First-principles data

DFT (r2SCAN) run on Lu2Co2P2N (space group C2/m, No. 12) finished: net magnetization = 0.33 μB per atom
r2SCAN+U run on pyrochlore Lu2Mn2O7 finished: mean atomic volume = 10.7 A^3/atom
DFT (r2SCAN) run on chalcopyrite zinc germanium arsenide finished: mean atomic volume = 22.6 A^3/atom; vs experiment: volume = 22.40 Å³/atom (diffraction)
DFT (r2SCAN) run on (0001) Cu3Pt3S8 surface (space group R-3m, No. 166) finished: electron work function = 5.14 eV
r2SCANh run on Zn8Si8BiSb3As12 (space group C2, No. 5) finished: calculated energy band gap = 1.43 eV
DFT (r2SCAN) run on Ba4(CN2)N2 (space group Pnma, No. 62) finished: enthalpy of formation = -0.77 eV atom⁻¹
RPBE run on (123) Cu5Au6 surface (space group Immm, No. 71) finished: CO adsorption energy (RPBE) = -0.52 eV, COOH adsorption energy (RPBE) = 0.09 eV, RPBE adsorption energy difference (CO minus COOH) = -0.61 eV
a learned potential, on slabs that it relaxed and DFT didn't run on Hf5Al3N (space group P63/mcm, No. 193) finished: average surface energy of the equilibrium crystal shape from slabs relaxed with a machine-learned potential rather than DFT = 2.15 J/m², percentage area of the dominant form in the equilibrium habit, from slabs optimised with a machine-learned interatomic potential and not DFT = 31.3 %, equilibrium morphology flatness from MLFF-optimised slabs without DFT re-optimisation = 1.01, elongation of the Wulff polyhedron based on surface slabs relaxed by a machine-learned force field instead of DFT = 1, Wulff shape sphericity (MLIP-relaxed slabs, no DFT relaxation) = 0.97